Calculated properties

At the GGA-PBE level, MnV2O6 (C2/m) (at 12 GPa) shows a density of 4.538 g/cm³, a mean distance to the nearest neighbour of 1.760 Å, a shortest distance from V to its first shell of neighbours of 1.708 Å, a longest distance from V to its first shell of neighbours of 2.095 Å and a change in volume of -24.71 %.
At the GGA-PBEsol level, Cu2FeSiTe4 (Fmm2) (+0.8% biaxial strain in the (001) plane) shows a magnetic moment of 0.00 μB per atom.
According to GGA-PBE, SnSi4Ge11 (Pm) (+1% biaxial strain in the (010) plane) has a volume of 24.1 Å³ per atom.
According to GFN1-xTB (tight binding), GeSi3C4 (Pmm2) (-1% biaxial strain in the (001) plane) (remark: doubtful: it relaxed to a cell whose proportions differ from the given one's by over 8%) has a volume of 12.0 Å³ per atom.
According to SCAN, Ba6 O2 Sn1 Zr1 (P4/mmm) (remark: doubtful: it includes the strain energy of another functional's geometry) has a formation energy of -1.00 eV per atom.
According to r²SCAN+D3(BJ), Cd1 S1 (P-6m2) has an energy relative to the zinc blende structure of 272.8 meV/atom.
According to GGA-PBE, Nb1 O6 Sn1 Sr2 (Fm-3m) has a density of 5.471 g/cm³, a mean distance to the nearest neighbour of 2.205 Å, a lattice constant a of 8.369 Å and a mean distance from the Nb site to its 6 nearest neighbours of 1.991 Å.
According to PBE+U, Cs3 F9 Fe1 Zn2 (P63/mmc) has a largest spin moment on one atom of 3.790 μB.
According to r²SCAN, O5 Sn1 W1 (I4mm) has an electron effective mass of 1.34 electron masses.
At the GGA-PBEsol level, Al3PAs2 (I-4m2) shows a hole mass (harmonic mean over directions) of 0.268 m_e, a shear modulus (Hill average) of 41.45 GPa, a Young's modulus (Hill average) of 105.4 GPa, an elastic constant C11 of 140.9 GPa and an elastic constant C12 of 32.34 GPa.
According to GGA-PBE, B27 TiSi has a volume of 14.9 Å³ per atom.
According to MACE-MPA-0 (machine-learned potential), Ge1 In2 Mg1 O6 (P-6m2) has an elastic constant C44 of 70.27 GPa.
At the GGA-PBE level, Ge1 Si7 W3 Zr1 (I4mm) shows a density of 8.676 g/cm³, a mean distance to the nearest neighbour of 2.659 Å, a lattice constant a of 4.635 Å, a lattice constant c of 16.25 Å and a mean distance from the Zr site to its 10 nearest neighbours of 2.707 Å.
At the GGA-PBE level, IrCu3Al8 (C222) (+1.5% biaxial strain in the (010) plane) (remark: doubtful) shows an energy relative to the unstrained cell of 4.246 meV/atom.
At the PET-MAD-S 1.6 (machine-learned potential) level, B2 CsBr shows a shear modulus (Hill average) of 9.85 GPa, a Young's modulus (Hill average) of 23.80 GPa, an elastic constant C11 of 29.67 GPa, an elastic constant C12 of 5.51 GPa, an elastic constant C44 of 8.60 GPa and a Poisson's ratio (Hill average) of 0.208. As measured, it has a shear modulus of 8.8 GPa (cubic, polycrystal, 293 K), a Young's modulus of 22.4 GPa (polycrystal, 293 K, Hill average computed from single-crystal elastic constants), a C11 of 31 GPa (single crystal, 293 K, ultrasonic), a C12 of 8.07 GPa (CsCl type, single crystal, 298 K), a C44 of 7.5 GPa (CsCl structure, single crystal, 298 K, adiabatic, ultrasonic) and a Poisson's ratio of 0.259 (polycrystal, 300 K, Hill average computed from single-crystal elastic constants).
At the CHGNet 0.3.0 (machine-learned potential) level, stannite Cu2ZnGeTe4 (biaxial ε∥ = -0.5%, (001) plane) shows a volume of 28.0 Å³ per atom.
At the HSE level, P1 Ta1 (I41md) (+3.38% [100]/[001] shear strain) (remark: doubtful: the step to a band edge, which was taken from another method's bands, may not hold here) shows a calculated band gap of 0.00 eV. As measured, unstrained P1 Ta1 (I41md) has a band gap of 0 eV (metallic, no gap).
At the GGA-PBEsol level, fluorite-type PtIn2 (biaxial ε∥ = -2%, (001) plane) shows a density of 11.06 g/cm³, a mean distance to the nearest neighbour of 2.748 Å, a shortest distance from Pt to its first shell of neighbours of 2.748 Å, a longest distance from Pt to its first shell of neighbours of 2.748 Å and a strain normal to the (001) plane of 2.605 %. When unstrained PtIn2 (damiaoite, Fm-3m) is measured, the density is 10.94 g/cm³ (given as specific gravity).
At the GGA-PBE level, Al1 Ga2 Lu1 O6 (R3) shows a formation energy of -2.46 eV per atom.
At the r²SCAN+D3(BJ) level, I2 Mo1 P2 W1 (Pmc21) (at a pressure of 1 GPa) shows a lattice constant a of 3.419 Å, a lattice constant b of 12.48 Å, a lattice constant c of 6.161 Å, a density of 7.525 g/cm³, a mean distance to the nearest neighbour of 2.520 Å and a shortest distance from W to its first shell of neighbours of 2.417 Å.
According to GGA-PBEsol, Ge1 O3 Zr1 (Pm-3m) has a Poisson's ratio (Hill average) of 0.320, a longitudinal speed of sound in a polycrystal of 7.147 km/s, a transverse speed of sound in a polycrystal of 3.679 km/s and an elastic Debye temperature of 514.1 K.
According to r²SCAN+D3(BJ), Ga1 In3 Se4 (P3m1) has a hole mass (harmonic mean over directions) of 0.209 m_e.
At the optB88-vdW level, Bi1 Mn2 Sb1 Sr1 (P3m1) shows a magnetic moment of 0.00 μB per atom.
At the GGA-PBEsol level, Ge1 Mn1 O6 Sr2 (P-3m1) (at a pressure of 3 GPa) (remark: not the ground state) shows a change in volume of -2.974 %.
At the GGA-PBEsol level, C1 Mo1 Si1 Ta1 (R3m) shows a volume of 13.3 Å³ per atom.
At the GGA-PBEsol level, a free-standing 2D crystal of Mo1 S2 Se1 Te1 W1 (εxx = +1.6%, other strain components zero, x ∥ shortest lattice vector) (remark: doubtful) shows an electron affinity of 4.51 eV.
According to HSE06@PBE, Hg1 I4 Zn1 (P-4m2) ((001) biaxial strain, ε∥ = +2.4%, ε⊥ = 0) has a calculated band gap of 2.45 eV.
According to r²SCAN, Na2AgI3 (P-3m1) (+1.6% biaxial strain in the (0001) plane) has a lowest optical phonon at the zone centre (negative if imaginary) of 32.62 cm⁻¹.
According to GGA-PBE, Al1 In1 N2 (P3m1) has a volume of 13.2 Å³ per atom.
At the GGA-PBE level, CdAs (F-43m) shows a formation energy of 0.18 eV per atom.
According to PBE+D3(BJ), Cd1 Te2 Zn1 (P-4m2) (biaxial ε∥ = +2.4%, (110) plane) has a volume of 31.8 Å³ per atom.
According to GGA-PBE, Co7 Ge6 Zr4 (Im-3m) (+3% axial strain along [001] at fixed cross-section) has a density of states within about 0.4 eV of the Fermi level of 0.577 states/eV per atom, an energy relative to the unstrained cell of 10.26 meV/atom and a uniaxial stress, positive in tension of 7.492 GPa.